DFT results

With PBE0-1/3, we obtain for monoclinic As2 Na1 O7 Sc1 in C2, monoclinic a calculated minimum direct band gap of 7.469 eV.

With PBEsol, we obtain for orthorhombic Ba1 Cu2 O3 in Cmmm, orthorhombic (ε$_{biax}$ = +1% in the (001) plane) an average volume per atom of 15 Å³/atom.

Calculations on TiAl2 in Cmmm (+1.5% biaxial strain in the (100) plane) with vdW-DF2 yield an average volume per atom of 17 Å³/atom. Measurements on unstrained TiAl2 (Cmmm) find a volume of 16.09 Å³/atom (diffraction).

Calculations on orthorhombic Ga3 Hf2 Si1 in Fddd, orthorhombic with r²SCAN-L yield a D(E) averaged from about 0.4 eV below to about 0.4 eV above E$_{F}$ of 0.631 states/eV per atom.

Calculations on Cr6O in P-31m with r²SCAN-L yield a D(E) averaged from about 0.2 eV below to about 0.2 eV above E$_{F}$ of 1.111 states/eV per atom.

Calculations on triclinic C$_{6}$H$_{12}$N$_{2}$S$_{4}$ in P$\bar{1}$, triclinic (pressurized to 2 GPa) with rVV10 (remark: doubtful: the gap is so narrow that the bands may be inverted) yield a m$_{e}$* of 0.46 m0.

Calculations on BePbPSb in Cc (on the lattice of BeSnPSb) with PBEsol yield an elastic-constant Debye temperature T$_{D}$ of 248.7 K.

Calculations on tetragonal Cl4 I2 K2 Te1 in I4/mmm, tetragonal with vdW-DF3-opt2 yield a calculated minimum direct band gap of 2.022 eV.